DFT results

With r2SCAN+rVV10, we obtain for ordered Sn0.5Ge0.5Se0.5S0.5 (Pmc2_1, #26) a volume of 24.0 Å3/atom.

With Boltzmann equation in r2SCAN+rVV10, we obtain for wurtzite CdSe (P63mc) (temperature: 300) an orientation-averaged phonon thermal conductivity at 300 K from r²SCAN Boltzmann transport calculations of 5.25 W/(m K), a lowest directional κL at 300 K (r2SCAN, phonon BTE) of 5.08 W/(m K), a ratio of maximum to minimum directional lattice thermal conductivity at 300 K from the Boltzmann transport equation with the r2SCAN functional of 1.10, an average frequency-normalised phonon broadening at 300 K from r2SCAN including dispersion interactions of 2.7 % and a ratio of coherence conductivity κc to total lattice thermal conductivity κL at 300 K (BTE with the r2SCAN functional) of 1.19 %. Experiment gives it a thermal conductivity of 9 W/(m K) (295 K).

Calculations on TiNb3O6 (R-3) with HSE06 yield a calculated VBM–CBM gap of 1.39 eV.

Calculations on In4Li2SSe4 (P-3m1, #164) with r2SCAN+rVV10 yield a ΔHf of -0.86 eV per atom.

Calculations on Ba5O4 (I4/m, #87) with r2SCAN+rVV10 yield a ΔHf of -2.45 eV per atom.

Calculations on InS2 (R3m) with rev-vdW-DF2 yield a ΔHf of -0.15 eV per atom.

With r2SCAN+rVV10, we obtain for C2N4Zr (Pbcn, #60) a volume of 14.8 Å3/atom.

With r²SCAN, we obtain for BrO2Ta (Cmcm, #63) a ΔHf of -2.48 eV per atom.